Formula	Symmetry	Case	Functional	Remark	Result	observed
BiBa₂Li₂Sb	Imma, no. 74	+1% biaxial strain in the (001) plane	HSE06	-	computed direct gap Eg,dir 0.797 eV; energy relative to the unstrained structure 1.048 meV atom⁻¹; average in-plane stress (tensile positive) 0.584 GPa	-
ScNbMnFe	P42/mmc	+4.5% biaxial strain in the (001) plane	LDA (VWN)	-	net spin moment 0.12 Bohr magnetons per atom	-
Al₃Ni₄MgCa₂	P4̄m2, no. 115	+1.6% uniaxial strain along [001]	WC	-	computed bandgap 0.00 eV	-
α-cristobalite GeO2	P41212	-	HSE06	doubtful: two programs disagree under PBEsol	mean atomic volume 15.6 A^3/atom	GeO2 (P42/mnm): volume = 9.20 Å³/atom (diffraction)
RbTiSe2	C2/c	-	vdW-DF-C09	doubtful: it includes the strain energy of another functional's geometry	formation enthalpy -1.25 eV/atom	-
Y₄PAsSb₂	P2/m, no. 10	-	PBEsol	-	mean atomic volume 25.6 A^3/atom	-
Ti₂ScN₃	P3̄m1, no. 164	-	LDA	-	DOS near EF (about ±0.2 eV) 0.325 states/eV per atom	-
In₆AlAs₂Bi₅	Cm, no. 8	-	SevenNet-0 (machine-learned potential)	-	Voigt–Reuss–Hill shear modulus 10.60 GPa; Hill-averaged Young's modulus 28.80 GPa; ν (Hill average) 0.358; speed of sound (longitudinal, polycrystalline) 2.751 km s⁻¹; transverse elastic wave velocity in the polycrystal 1.294 km s⁻¹; Debye temperature derived from elastic moduli 131.6 K	-